First-principles data

1. InGaTe, (11-20) thin film, thickness ≈ 8 Å, Y substituted for the outermost In: v2-sregTM WF 4.10 eV
2. SnBiTe<sub>3</sub> (P-31m, #162): rev-vdW-DF2 calculated band gap E<sub>g</sub> 0.00 eV
3. Fe<sub>7</sub>Co<sub>2</sub>Al<sub>3</sub> (Immm, #71): DFT-PBEsol Co–neighbour distance averaged over the 8 closest atoms 2.441 Å
4. PdCu<sub>3</sub> (1 0 0) surface (I4/mmm, #139), film 7.4 angstroms in thickness: DFT-HSE06 (remark: doubtful: the k-mesh, or the interpolation on it, may be too coarse) WF 4.59 eV
5. Y4SiAsS2 (P2/m), Sn substituting for Si, 1 in 4: PET-OMAD-S (machine-learned potential) substitutional energy 0.55 eV
6. Sc<sub>4</sub>AgCu (P4/mmm, #123): PET-OMat-S (machine-learned potential) (remark: without LO-TO splitting) top zone-centre optical mode 190 cm^-1
7. Ta<sub>2</sub>CrS<sub>6</sub> (C2/m, #12), neutral V<sub>S</sub> center (next to 2 Cr and 1 Ta), relative to the pure elements, supercell of 36 atoms: DFT-HSE06 (remark: doubtful: it includes the strain energy of another functional's geometry) energy of formation 2.07 eV
8. MgFeRh<sub>4</sub>Al<sub>2</sub> (P4/mmm, #123), neutral Mg<sub>Al</sub> center (site 2 of 2), relative to the pure elements, supercell of 32 atoms: DFT-PBEsol energy of formation 1.44 eV
9. HfZrS<sub>3</sub>Se (C2/m, #12), nanosheet, 2 monolayers: MGGAC ionization potential (IP) 6.76 eV
10. Sr<sub>3</sub>In<sub>11</sub> (C2/m, #12), K<sub>Sr</sub> center (12-fold site), site fraction 1/6: vdW-DF-cx (remark: doubtful: it includes the strain energy of another functional's geometry) substitutional energy 1.05 eV
11. YAu<sub>2</sub> (I4/mmm, #139): r2SCAN+SOC (remark: doubtful: it includes the strain energy of another functional's geometry) ΔE<sub>f</sub> -0.94 eV atom⁻¹ [measured: formation enthalpy -253.8 kJ/mol, or -0.8768 eV/atom (high-temperature direct synthesis calorimetry)]
12. AgNi<sub>5</sub>Te<sub>8</sub> (I-4m2, #119): optB86b-vdW electronic DOS in a window of about ±0.4 eV centered on the Fermi energy 0.656 states/eV per atom